According to r²SCAN, CuPt<sub>2</sub> (I4/mmm, No. 139) has an a-axis lattice constant of 2.741 angstrom, a length of lattice vector c of 11.23 angstrom, a density ρ of 17.86 g/cm3, an average nearest-neighbour interatomic distance of 2.638 angstrom and a shortest interatomic distance of 2.638 angstrom.
At the PBEsol level, the (100) surface of ZrTiGe2O8 (Cmm2) (9.6 Å film) shows a surface energy σ of 1.0 J/m2.
According to HSE06, a thin film exposing the (110) face of Cu<sub>8</sub>Sb (ca. 11 Å thick) has a workfunction of 4.4 eV.
According to SOGGA, neutral scandium on the yttrium site in CScSeY (R3m, No. 160) (supercell size: 64 atoms, reference: pure elements) (remark: doubtful: it includes the strain energy of another functional's geometry) has a defect formation energy of 0.2 eV.
According to PBEsol, Nb substituting for Sb (site 1 of 2) in Y8Sb3Te4 (C2/m) (1 in 6) (remark: doubtful: the average over energy may be far from the value at the Fermi level itself, and can even change the other way) has an electronic density of states near the Fermi level (within about 0.4 eV) of 0.553 states/eV per atom.
At the r²SCAN level, Ta substituting for In (6-fold site) in Ni2In3 (P-3m1) (1 in 18) (remark: doubtful) shows a substitution energy of 0.8 eV.
At the r²SCAN level, the (110) surface plane of AuLa<sub>5</sub> (P4/mmm, No. 123) (film 7.9 angstroms in thickness) shows an electronic density of states near the Fermi level (within about 0.2 eV) of 1.275 states/eV per atom.
At the SOGGA level, the neutral sulfur vacancy (site 2 of 4) in MgS<sub>2</sub>Se<sub>2</sub>Zn<sub>3</sub> (P3m1, No. 156) (supercell size: 64 atoms, reference: pure elements) (remark: doubtful: it includes the strain energy of another functional's geometry) shows a defect formation energy of 3.7 eV.
According to HSE06, SrIn2O4 (P21/m) has a computed band gap of 3.7 eV. As measured, SrIn2O4 (orthorhombic, Pnma) has a band gap of 3.67 eV (powder, diffuse reflectance).
According to PBEsol, Ag<sub>3</sub>Al<sub>2</sub>O<sub>6</sub>Sc (C2/m, No. 12) has a m<sub>e</sub>* of 0.51 m_0.
At the r²SCAN level, C substituting for O (next to 1 Cu) in Sr2CuO3 (Immm) (1 in 15) shows a substitution energy of 7.9 eV.
At the PBEsol level, WGe2 (I4/mmm) shows an electronic density of states near the Fermi level (within about 0.4 eV) of 0.275 states/eV per atom.
At the HSE06 level, the (11-20) surface plane of CsF<sub>6</sub>Pt (R-3m, No. 166) (film 4.0 angstroms in thickness) shows a workfunction of 8.8 eV.
At the HSEsol level, the neutral tellurium vacancy (site 3 of 3) in CdPb<sub>5</sub>Se<sub>3</sub>Te<sub>3</sub> (Pmm2, No. 25) (24-atom supercell) shows a computed maximum gap around the Fermi energy of 0.298 eV and a computed HOMO-LUMO gap of 0.000 eV.
At the HSE06 level, Ir<sub>10</sub>NbZr (C2/m, No. 12) shows a bulk modulus B of 339 GPa.
At the SevenNet-0 (machine-learned potential) level, a hydrogen atom occupying an oxygen lattice site (5-fold site) in O<sub>5</sub>SiSr<sub>3</sub> (P4/ncc, No. 130) (sublattice concentration 1/20) shows a substitution energy of 4.2 eV.